crystal & space group & system & method & remark & result & lab value \\
\hline
BiRuO3 & R3c & Hf substituting for Bi, 1 in 6 & PBE & doubtful & density of states within about 0.4 eV of the Fermi energy 0.565 states/eV per atom & - \\
HfTiGeSi$_{3}$ & C2, no. 5 & - & optB88-vdW & doubtful: it includes the strain energy of another functional's geometry & E$_{f}$ -0.36 eV/atom & - \\
ordered GeS$_{0.5}$Se$_{0.5}$ & Pmc2$_{1}$, no. 26 & two-dimensional crystal, 1 layer & optB86b-vdW & doubtful: it includes the strain energy of another functional's geometry & cleavage energy 0.56 J m⁻² & - \\
AuGaAl & P4mm, no. 99 & - & r²SCAN & - & density of states within about 0.2 eV of the Fermi energy 0.258 states/eV per atom; average band velocity magnitude at E$_{F}$ 9.703 10⁵ m/s & - \\
ordered Si$_{0.5}$Sn$_{0.5}$ & P6$_{3}$/mmc, no. 194 & (11$\bar{2}$0)-oriented surface, 7.6 Å film & PBE & - & vacuum work function 4.45 eV & - \\
SnGePCl & Pmn2$_{1}$, no. 31 & two-dimensional crystal, 2 layers & rev-vdW-DF2 & - & cleavage energy 0.28 J m⁻² & - \\
RuCuAl2 & Cmme & (110) surface, 4.3 Å film & PBE & - & specific surface energy 1.58 J m⁻² & - \\
WSSe & P$\bar{6}$m2, no. 187 & substitutional Br on the Se site, 1 in 8 & PET-OMat-S+D3(BJ) (machine-learned potential) & - & substitutional energy 0.70 eV & - \\
CdZnSe2 & R3m & (11-20) surface, 6.2 Å film & HSE06@PBE & - & E$_{vac}$ − E$_{VBM}$ 6.24 eV & - \\
SnSiO4 & C2 & - & PBE & - & mean nearest-neighbour (NN) distance of tin for a coordination number of 4 1.954 angstrom & - \\
ordered Sn$_{0.5}$Ge$_{0.5}$O$_{2}$ & Cmmm, no. 65 & (010)-oriented surface, 13.1 Å film & HSE06@PBE & - & E$_{vac}$ − E$_{CBM}$ 6.28 eV & - \\
ThReB$_{4}$ & Cmmm, no. 65 & substitutional Mn on the Re site, 1 in 4 & r²SCAN & doubtful: a missing or small moment may come from starting with too little spin, or none & substitutional energy 0.33 eV & - \\
K$_{4}$I$_{2}$BrCl & I4/mmm, no. 139 & - & PBEsol & - & average electronic part of the relative permittivity 3.098; direction-averaged n(0) 1.760; birefringence n$_{∥}$ − n$_{⊥}$ relative to the optic axis 0.018 & - \\
ordered PbS$_{0.5}$Se$_{0.5}$ & R$\bar{3}$m, no. 166 & - & PBEsol & - & a-axis length 4.238 angstrom; c-axis lattice parameter 20.75 angstrom; calculated density 8.109 g/cm^3; average nearest-neighbor distance 2.977 angstrom; smallest interatomic separation 2.958 angstrom & - \\
CdCl$_{2}$ & P$\bar{4}$m2, no. 115 & substitutional In on the Cd site, 1 in 8 & HSE06 & - & calculated widest DOS gap near the Fermi level E$_{F}$ 2.747 eV; calculated highest occupied to lowest unoccupied eigenvalue gap 0.755 eV; total spin magnetic moment of the cell 1 Bohr magnetons; maximum site-projected spin moment 0.260 Bohr magnetons & undoped CdCl2 (phase not stated): band gap = 6.7 eV (35 K, approximate, onset of interband transition above exciton peak, reflectance) \\
FeMn & Pm$\bar{3}$m, no. 221 & - & LDA & - & volume 10.3 A^3/atom & - \\
ordered InSe$_{0.5}$S$_{0.5}$ & R3m, no. 160 & two-dimensional crystal, 1 layer & LDA & doubtful & E$_{vac}$ − E$_{CBM}$ 4.70 eV & - \\
TiO$_{2}$-II & - & (100)-oriented surface, 6.9 Å film & revPBE & - & E$_{vac}$ − E$_{VBM}$ 7.68 eV & TiO2 (phase not stated): ionisation energy = 7.3 eV \\
Zr$_{6}$CN$_{3}$ & R3, no. 146 & substitutional Cl on the N site (site 3 of 3), 1 in 12 & PBE & - & a-axis length 5.719 angstrom; c-axis lattice parameter 15.95 angstrom; average distance from the impurity site to the 6 nearest atoms 2.490 angstrom; relative change in mean atomic volume 2.087 % & - \\
ordered SnS$_{1.5}$Se$_{0.5}$ & C2/m, no. 12 & two-dimensional crystal, 1 layer & PBE+D3(BJ) & doubtful & E$_{vac}$ − E$_{CBM}$ 5.33 eV & - \\
GaTe & R3m, no. 160 & two-dimensional crystal, 2 layers & LDA & - & calculated bandgap energy 0.80 eV & GaTe (C2/m): band gap = 1.67 eV (nanostructure, 4 layers, room-temperature photoluminescence peak) \\
HgMg$_{4}$ZnS$_{4}$Se$_{2}$ & Cm, no. 8 & substitutional Bi on the S site (site 1 of 4), 1 in 8 & PBE & - & substitutional energy 3.43 eV & - \\
W$_{2}$Ag & P$\bar{3}$m1, no. 164 & (11$\bar{2}$0)-oriented surface, 4.6 Å film & r²SCAN & - & vacuum work function 4.93 eV & - \\
ilmenite-type ZnSnO3 & R-3 & Al substituting for Sn, 1 in 8 & PBE+D3(BJ) & doubtful: it includes the strain energy of another functional's geometry & substitutional energy -1.61 eV & - \\